H₃Li₂Na (P3̄m1, no. 164) was studied in r²SCAN, where its volume equals 10 Å³ per atom.

AlO₂Pd (R3̄m, no. 166) was studied in GGA-PBE, where its volume equals 11 Å³ per atom.

O₇Ta₃ (I4̄m2, no. 119) was studied in r²SCAN, where its volume equals 14 Å³ per atom.

Within HSE, BiLiTe₂ (R3̄m, no. 166) is found to have a volume of 29 Å³ per atom.

Sr2Cd2Zn (Immm) was studied in r²SCAN, where its volume equals 30 Å³ per atom.

Li₅Nb₅O₂₄W₃ (R3, no. 146) was studied in r²SCAN, where its volume equals 11 Å³ per atom.

NU (R3̄m, no. 166) was studied in r²SCAN, where its volume equals 15 Å³ per atom. Measurements on NU (Fm-3m) find a volume of 14.56 Å³/atom (diffraction).

Within GGA-PBEsol, CrB-type GaSc is found to have a volume of 19 Å³ per atom. Experimentally, it has a volume of 19.98 Å³/atom (diffraction).

BeC₃Zr₃ (R3m, no. 160) was studied in GGA-PBE, where its volume equals 12 Å³ per atom.

Within r²SCAN, H₅Ni₃ (R3̄m, no. 166) is found to have a volume of 6 Å³ per atom.

Within HSE, PdSSn (R3, no. 146) is found to have a volume of 19 Å³ per atom.

Within r²SCAN, Ni2SbTe2 (P63/mmc) is found to have a volume of 22 Å³ per atom. Experimentally, it has a volume of 20.75 Å³/atom (diffraction).

KBO2 (R-3c) was studied in r2SCAN+rVV10, where its volume equals 14 Å³ per atom. Experimentally, it has a volume of 14.37 Å³/atom (diffraction).

LiN₃Zr₂ (C2/m, no. 12) was studied in GGA-PBEsol, where its volume equals 12 Å³ per atom.

Within r²SCAN, AcGa₂H (P3m1, no. 156) is found to have a volume of 20 Å³ per atom.

Within r²SCAN, CsAs2F7 (C2) is found to have a volume of 20 Å³ per atom.